Compound  Space group  Case  experiment  Method  Remark  Result
Ge5Si3  P3m1  at 0.5 GPa  -  PBE0  -  computed smallest valence-to-conduction band gap at the same k-point 1.607 eV
cubic antiperovskite Ca3NP  -  -  -  GGA-PBE  -  computed VBM–CBM gap 0.69 eV
manganese diboride  No. 191  -  volume 7.93 Å³/atom (diffraction)  AM05  -  V/N 7.4 A^3/atom
TiTaGe2  No. 25  -  -  WC  doubtful: it includes the strain energy of another functional's geometry  formation energy from the elements -0.35 eV/atom
Na2H2SbCl  No. 6  at 2 GPa  -  PET-MAD-S 1.6 (machine-learned potential)  -  V/N 19.0 A^3/atom
NaBi3  No. 221  -  -  r²SCAN  -  electronic DOS in a window of about ±0.2 eV centered on the Fermi energy 0.546 states/eV per atom
monoclinic WO3  P21/c  +2% uniaxial strain along [010], other dimensions held  -  GGA-PBEsol  -  average nearest-neighbour interatomic distance 1.811 angstrom; minimum distance from W to its nearest neighbors 1.800 angstrom; maximum distance from W to its first-shell neighbors 2.065 angstrom
InGaAl2N4  No. 6  +2% biaxial strain in the (001) plane, other dimensions held  -  HSE06@PBE  -  computed VBM–CBM gap 2.53 eV
Al5GaP6  No. 157  +1.6% biaxial strain in the (0001) plane, other dimensions held  -  r2SCAN+D3(BJ)-ATM  -  minimum optical phonon frequency ω_min at the Γ point (imaginary modes negative) 105.3 cm^-1
Ta2MoWSi8  C222  -  -  TPSS  doubtful: it includes the strain energy of another functional's geometry  formation energy from the elements -0.42 eV/atom
ordered Ge1.5Si1.5N4  No. 146  -  -  AM05  -  computed VBM–CBM gap 3.09 eV
Sr2PbSnO6  No. 12  +4.5% biaxial strain in the (001) plane, other dimensions held  -  GGA-PBE  -  energy difference ΔE with respect to the unstrained lattice 41.49 meV atom⁻¹; direction-averaged in-plane stress σ_ip (positive for tension) 9.218 GPa